Computed values

PBEsol+DMFT at 600 K, paramagnetic gives SrCrTeO6 (C2) (double counting: following, kelvin: 600) a calculated energy gap of the paramagnetic state from dynamical mean-field theory of 0.0 eV, a largest dynamically screened local magnetic moment along a single axis in the paramagnetic phase (DMFT) of 2.0 Bohr magnetons and a largest single-axis instantaneous local moment from dynamical mean-field theory of 2.33 Bohr magnetons.
HSE06+D3 predicts that Pb2GaO3Cl (R32) has a calculated energy gap of 3.37 eV.
a learned potential, which relaxed it where DFT didn't gives LiNi2H3 (C2/c) a volume V from ML-potential-only geometry optimization of 6.40 Å^3/atom, an E_form (relaxed and evaluated with an ML potential) of -0.177 eV per atom and an energy relative to competing phases after MLIP-only relaxation of 23 meV per atom.
r²SCANh gives CoF4 (P2_1/c) a ΔE_f of -1.84 eV per atom.
r²SCAN predicts that NaB3O5 (Cc) has a volume of 10.8 Å^3/atom. When NaB3O5 (P21/c) is measured, the volume is 11.12 Å³/atom (diffraction).
r²SCAN+U gives RaFeO3 (C2/m) a volumetric mass density of 7.67 g cm⁻³ and a decomposition energy (negative if stable) of 55 meV per atom.
r²SCAN+U, at 300 K with vibrations gives NaNiInF6 (P312) a vibrationally corrected r²SCAN+U equilibrium volume at room temperature of 13.75 Å^3/atom.
r²SCAN gives ordered Ga0.75Al0.25 (Cm) a magnetic moment of 0.00 μB per atom.
r²SCAN+U predicts that Co2O(SO4) (I4_1/amd) has a maximum local magnetic moment of 2.58 Bohr magnetons, a μ_0M of 0.00 T and an energy by which FM order is favored over the best competing order of -20 meV per magnetic atom.
r²SCAN gives CaTiN2 (Pmmn) a volume of 13.3 Å^3/atom. In experiments on it, the volume is 13.41 Å³/atom (293 K, diffraction).
r²SCAN+U+rVV10 gives MnTiI5 (P-1) (remark: the magnetic order is undecided) a magnetic moment of 0.86 μB per atom.
HSE06+D3 predicts that WIBr2 (Amm2) has a maximum local magnetic moment of 1.46 Bohr magnetons, a μ_0M of 0.00 T and an energy by which FM order is favored over the best competing order of -98 meV per magnetic atom.